DFT results

[r2SCAN+rVV10] YNi5 (P6/mmm): magnetic moment per atom = 0.31 μB per atom
[r2SCAN] Pt2CuGa (Fm-3m): volume per atom = 13.9 Å3/atom
[r2SCAN+U] MnO (P-43m): crystal density = 3.53 g/cm³, energy relative to competing phases = 466 meV per atom [experiment: MnO (Fm-3m): density 5.39 g/cm³ (single crystal, 298 K)]
[HSE06] C2F (P-3m1): calculated band gap = 5.55 eV [experiment: CF0.5 (alloy, fluorinated graphene): optical gap 2.2 eV (exfoliated few-layer sheets, diffuse reflectance spectroscopy)]
[rev-vdW-DF2] PI4Br (P-43m): volume per atom = 44.2 Å3/atom
[PBE] Na4SnO4 (P-1): formation energy = -1.55 eV/atom
[r2SCAN] K2Zn3GaAs4 (C222): formation energy = -0.47 eV/atom
[r2SCAN] Hf5Ru11B4 (P4/m): crystal density = 12.48 g/cm³, cohesive energy of the solid = 6.92 eV/atom, DOS(EF) = 0.42 per eV per atom
[r2SCAN] CsAsS2 (R3m): volume per atom = 38.9 Å3/atom
[the Bethe-Salpeter equation (on r2SCAN's bands)] LiMg4GaO6 (C2/m): lowest singlet exciton binding energy from the Bethe–Salpeter equation = 0.508 eV
[optB86b-vdW] vacancy-ordered double perovskite Cs2PdBr6 (Fm-3m), species: Pd, start: crystal: energy to give off solid Pd = 1.55 eV per Pd atom, first-step mass loss due to Pd release = 12.5 %
[r2SCAN+rVV10] VTcCl6 (C2): formation energy = -1.38 eV/atom
[r2SCAN] Cs3CuO3 (C2/m): crystal density = 5.36 g/cm³, energy relative to competing phases = 34 meV per atom, cohesive energy of the solid = 3.19 eV/atom
[PBE] LiTlI4 (C2): volume per atom = 67.4 Å3/atom
[r2SCAN+rVV10] NiV2Br6 (R-3): formation energy = -1.09 eV/atom
[r2SCAN] NaGdTiO4 (P4/nmm): crystal density = 5.52 g/cm³, energy relative to competing phases = 18 meV per atom, cohesive energy of the solid = 6.24 eV/atom
[r2SCAN+D3] CaF2·6H2O (C2): calculated band gap = 6.35 eV
[r2SCAN] Ni2B (Fddd): volume per atom = 8.5 Å3/atom [experiment: Ni2B (I4/mcm): volume 8.82 Å³/atom (diffraction)]
[r2SCAN] YNbO4 (I4_1/amd): volume per atom = 14.6 Å3/atom [experiment: YNbO4 (C2/c): volume 12.36 Å³/atom (diffraction)]
[PBE] RbLiHfF6 (F-43m): formation energy = -3.40 eV/atom
[PBEsol] Y4Zr3O12 (P-1): magnetic moment per atom = 0.00 μB per atom
[HSE06] Y2Bi2Te3 (R-3m): calculated band gap = 0.00 eV
[r2SCAN] CaMn4Al8 (I4/mmm): crystal density = 3.81 g/cm³, energy relative to competing phases = 16 meV per atom, cohesive energy of the solid = 3.66 eV/atom, DOS(EF) = 0.44 per eV per atom
[the learned potential PET-MAD, at its own relaxed structure and not DFT's] MgPd3As2O12 (P2/m): MLIP-relaxed volume = 12.00 Å3/atom, formation energy from geometry optimization with a machine learning interatomic potential alone = -1.010 eV/atom, MLIP hull distance at the MLIP-optimized geometry = 90 meV per atom